[HSE] MoO3, sheet, +0.75% biaxial strain in its plane: calculated E_gap = 3.0 eV
[HSE06@PBE] reidite (ZrSiO4) [I41/a]: calculated E_gap = 6.3 eV; vs experimental value: ZrSiO4 (I41/amd): band gap 7.1 eV (estimate from synchrotron-excited luminescence spectra)
[AM05] cubic Cs₂AgSbBr₆, (001) biaxial strain, ε = -2%: calculated E_gap = 0.6 eV; vs experimental value: unstrained Cs2AgSbBr6 (double perovskite, Fm-3m): band gap 1.64 eV (indirect)
[HSEsol] SnSiGe2 [P-4m2] (remark: doubtful: the step to a band edge, which was taken from another method's bands, may not hold here): calculated E_gap = 0.5 eV
[GW (G₀W₀@PBE)] Na₃BrI₂ [P3̄m1], (0001) biaxial strain, ε = +3%: calculated E_gap = 5.4 eV
[PBE0@PBE] Ge₃Si₇ [Cm]: calculated E_gap = 1.6 eV; vs experimental value: Si0.70Ge0.30 (alloy, amorphous): optical gap 1.5 eV (film, hydrogenated amorphous alloy)
[GGA-PBEsol] In₂Cu [Fm3̄m], at 20 GPa, starting from the Fm-3m structure: calculated E_gap = 0.0 eV
[PBE0] InGaO₃ [R3c], (0001) biaxial strain, ε = -0.8%: calculated E_gap = 4.2 eV; vs experimental value: unstrained InGaO3 (β-Ga2O3 type, C2/m): band gap 3.3 eV (approximate)
[GGA-PBE] Mo₃Ni₂Si₁₀ [I4/mmm], using the Co₃Ni₂Si₁₀ cell parameters: calculated E_gap = 0.0 eV
[GGA-PBE] MoWO₄ [Pc]: calculated E_gap = 0.0 eV
[GW (G₀W₀@PBE)] perovskite CsCdF₃: calculated E_gap = 6.2 eV
[GW (G₀W₀@PBE)] galena (PbS) [Fm-3m]: calculated E_gap = 0.8 eV; vs experimental value: band gap 0.41 eV (bulk)
[GW (G₀W₀@PBE)] Zr₂PtNiSn₂ [R3m], +3% strain along [11̄00], no Poisson relaxation: calculated E_gap = 0.9 eV
[SCAN] Mg₅Co₉P₇ [P6̄], ε_[0001] = +2%, uniaxial: calculated E_gap = 0.0 eV
[HSE] Ca₆As₂Cl₃Br₃ [Pmmm]: calculated E_gap = 2.5 eV
[PBEsol+SOC] InBi [P4/nmm], ε_[001] = -2.4%, uniaxial: calculated E_gap = 0.0 eV